crystal	symmetry	case	functional	result	experiment
Cr3Si-type Nb3Sb	-	-	r2SCAN	volume 18.4 Å³/atom	volume 18.24 Å³/atom (diffraction)
InAl2N3	P3m1, no. 156	(0001) plane strained biaxially by -3%	PBEsol	transverse speed of sound in a polycrystal 4.094 km/s; elastic Debye temperature 604.7 K	-
RbScS2	R-3m	-	PET-OMAD-S (machine-learned potential)	bulk modulus 51 GPa	-
ZrNbCN	P3m1, no. 156	-	PBEsol	energy of formation -1.16 eV/atom	-
Pb3GeO8	Immm, no. 71	-	PBE	energy of mixing from PbO2 and GeO2 in the P42/mnm structure 57.35 meV/atom	-
TiTaMoAl	P4mm, no. 99	-	PBEsol	volume 16.1 Å³/atom	-
zinc-blende CdSe	F-43m	-	rSCAN	theoretical smallest direct gap 0.991 eV	band gap 1.7 eV (zincblende, 300 K)
YAlN2	P3m1, no. 156	-	LDA	hole mass (harmonic mean over directions) 1.719 m_e	-
rutile SnO2	P42/mnm	at 3 GPa	PBEsol	mean electron mass 0.18 m_e	SnO2 (rutile, P42/mnm) at ambient pressure: electron mass 0.24 m_e
HfSn3O8	Immm, no. 71	-	PET-OMAD-S (machine-learned potential)	transverse speed of sound in a polycrystal 3.022 km/s; elastic Debye temperature 438.2 K	-
GaBP2	R3m, no. 160	-	PET-MAD-S 1.6+D3(BJ) (machine-learned potential)	bulk modulus 115 GPa	-
SrAl2Ge2	P-3m1	on the lattice of SrAl2Si2	PBEsol	density of states within about 0.2 eV of the Fermi level 0.120 states/eV per atom; Drude plasma energy (mean over directions) 1.750 eV; Drude plasma energy (along c) 1.110 eV; resistivity times mean free path, ρλ (mean over directions) 79.53 10⁻¹⁶ Ω m²; resistivity times mean free path, ρλ (in the basal plane) 63.35 10⁻¹⁶ Ω m²; resistivity times mean free path, ρλ (along c) 162.6 10⁻¹⁶ Ω m²	-
B2 cobalt aluminide	Pm-3m, no. 221	-	PBEsol	electron-phonon coupling constant λ 0.063; electrons' mean free path at 300 K 63.99 nm	-
zinc-blende GeC	F-43m	-	HSE06	theoretical band gap 2.40 eV	-
RhAl3	Pm-3m	-	PBEsol	lattice constant a 3.843 Å; density 5.377 g/cm³; mean distance to the nearest neighbour 2.718 Å	-
ZrWC	P3m1	-	LDA (VWN)	density of states within about 0.2 eV of the Fermi level 0.592 states/eV per atom; mean Fermi velocity 2.132 10⁵ m/s	-
dimanganese boride	I4/mcm, no. 140	-	LDA	volume 8.3 Å³/atom	volume 9.29 Å³/atom (diffraction)
GaAl2N3	I4/mmm, no. 139	ε_[100] = +3%, uniaxial	PET-OMat-S (machine-learned potential)	energy relative to the unstrained cell 9.832 meV/atom; uniaxial stress, positive in tension 11.59 GPa	-
dinickel silicide	I4/mmm, no. 139	-	r2SCAN	density of states within about 0.2 eV of the Fermi level 0.377 states/eV per atom; mean Fermi velocity 6.893 10⁵ m/s	-
wurtzite ZnO	P63mc	-	PBEsol	volume 11.9 Å³/atom	volume 11.90 Å³/atom (293 K, diffraction)
NaAuTe	P63/mmc, no. 194	-	r2SCAN	volume 26.7 Å³/atom	volume 25.54 Å³/atom (diffraction)
Cd2SnSSe2	I4mm	-	PET-OMat-S (machine-learned potential)	lowest optical phonon at the zone centre (negative if imaginary) -35.29 cm⁻¹	-
Ni2Ga3	P-3m1	-	PBEsol	volume 13.5 Å³/atom	volume 13.89 Å³/atom (diffraction)
GaBAs2	R3m, no. 160	(0001) plane strained biaxially by -2.25%	PBEsol	elastic Debye temperature 424.6 K	-